compound; space group; case; functional; computed band gap E_g [eV]; expt.
HgZnSSe (010) surface; Pm, monoclinic; 10.1 Å film; DFT (PBEsol); 1.2; -
GeAsF5; P1, triclinic; -; LC-ωPBE; 10.6; -
Ti2TaNi2Al5; P4/mbm, tetragonal; -; DFT (LDA); 0.0; -
ZrSnS4; Pmn21, orthorhombic; two-dimensional (2D) nanosheet, 1 layer; HLE17; 0.7; -
SrPd2Si2; -; film, in (100) orientation,, about 8 Å thick, with Zn for the outermost Pd; DFT (PBEsol); 0.0; -
1T-NbSe2; P-3m1, trigonal; -; HSE06+D3(BJ); 0.0; NbSe2 (P63/mmc): band gap 0 eV (a metal, no gap)
CsKSiF2Br2Cl2; F222, orthorhombic; -; DD-RSH-CAM; 7.4; -
BaCaBiBr; R-3m, rhombohedral; -; DFT (PBEsol); 1.8; -
RuIr3 (110) surface; P4/mmm, tetragonal; 7.6 Å film; hybrid DFT (HSE06); 0.0; -
Ti2Ta4Nb; P-1; (010) surface, 18.3 Å film; DFT (PBEsol); 0.0; -
BiSb3Te6 (100) surface; Imm2, orthorhombic; 6.5 Å film; hybrid DFT (HSE06); 0.0; bulk BiSb3Te6 (alloy, R-3m): band gap 0.17 eV (FTIR absorption edge)
HfTi2Ir2PdZnIn2; Amm2; -; WC; 0.0; -
orthorhombic Ba2SiO4; Pnma; -; mBJ; 6.1; -
Au3InBiSb; Amm2; -; hybrid DFT (HSE06); 0.0; -
In5N2P2Sb; I-4m2, tetragonal; -; HISS; 0.0; -
Al3GaS2Se4; P1; -; DFT (r2SCAN); 2.5; -